DFT results

Formula; Symmetry; Case; measured; Theory; Remark; Volume [Å³ per atom]
Ca3Ga2P4; C2/c, No. 15; -; -; MACE-MPA-0 (machine-learned potential); -; 22.6
RbBrF2; R-3m; -; -; DFT (r2SCAN); -; 27.0
BaNa2HfSe3S; Cm, No. 8; -; -; DFT-PBEsol; -; 26.5
SiO2; Cc; -0.8% biaxial strain in the (010) plane; unstrained SiO2 (Cc): volume 14.65 Å³/atom (diffraction); DFT (r2SCAN); -; 14.8
C49 ZrSi2; -; +1.5% uniaxial deformation along [100]; unstrained ZrSi2 (Cmcm): volume 16.79 Å³/atom (diffraction); DFT (r2SCAN); -; 16.9
In4AlP4As; I-4m2, No. 119; at 1 gigapascals; -; PET-OMAD-S (machine-learned potential); -; 24.5
Co2AlGe2; P-3m1, No. 164; (0001) in-plane biaxial strain of +1%; -; HSEsol+SOC; -; 12.9
Tl2Ga2S3Te; P3m1, No. 156; at 2 gigapascals; -; HSE06+D3(BJ); -; 24.3
tolovkite (IrSbS); P213; -; IrSbS (Pca21): volume 18.23 Å³/atom (diffraction); DFT (r2SCAN); -; 18.7
Ti2Rh; I4/mmm, No. 139; (100) in-plane biaxial strain of +0.5%; -; PET-MAD-S 1.6 (machine-learned potential); -; 15.3
YScF6; Fm-3m; -; -; DFT-PBEsol; -; 18.2
Sc3RhIn2; P4/mmm; -; -; DFT-PBEsol; -; 19.8
GaAl3SbAs3; R3m, No. 160; -3.6% uniaxial deformation along [1-100]; -; DFT (r2SCAN); -; 23.9
YMo2Si2C; P4/mmm; -; -; SCAN+rVV10; -; 15.4
Mg2NiAg3; R-3m, No. 166; -; -; TM; -; 17.3
Co2Sn3Pb; Fmm2; -; -; hybrid DFT (HSE06); -; 18.3
MgHg2S3; Cc, No. 9; +2.4% uniaxial deformation along [010]; -; MACE-MPA-0 (machine-learned potential); -; 25.9
BaCu2Ga; R-3m, No. 166; -; -; MS-B86bl; -; 22.6
tau-MnAl; P4/mmm, No. 123; (110) in-plane biaxial strain of -1.6%; -; HSE03; doubtful; 14.9
Sc3NiAl3Si2; P-62m; -; -; DFT-PBEsol; -; 16.2
CdHgSe2; Cm; -; -; Stillinger-Weber (force field); -; 27.9
Cu2TlBSe4; I-4, No. 82; -; -; SevenNet-0 (machine-learned potential); -; 21.7
Mg2ZnAs2; P3m1; -; -; PET-OMat-S (machine-learned potential); -; 20.5
Ga4GeSb2Se; I-42m; -; -; PBEsol0; -; 25.6
CsNCO; R3m, No. 160; -; -; SevenNet-0 (machine-learned potential); -; 27.1
Sr2Ge; Fm-3m; -1% uniaxial strain along [111]; unstrained Sr2Ge (Pnma): volume 33.67 Å³/atom (diffraction); SevenNet-0 (machine-learned potential); -; 37.4
ordered WS0.5Te1.5; Cm, No. 8; -; -; optB88-vdW; -; 24.7
TaZrCGe; P-6m2, No. 187; -; -; r2SCAN+SOC; -; 15.2
SrMg7O8; P3m1; -; -; DFT (r2SCAN); -; 12.9
Ta2Se3; P21/m, No. 11; -; -; hybrid DFT (HSE06); -; 20.0
ordered W0.5Mo0.5O3; R3m, No. 160; at 8 gigapascals; -; DFT-PBEsol; -; 13.3
Mg4SnSiO8; F-43m, No. 216; -; -; SOGGA11; -; 10.7